| Crystal | Functional | Mean atomic volume [Å3/atom] | measured |
|---|---|---|---|
| MgZn2-type ZrRu2 | PET-OMat-S (machine-learned potential) | 16.6 | volume = 16.23 Å³/atom (diffraction) |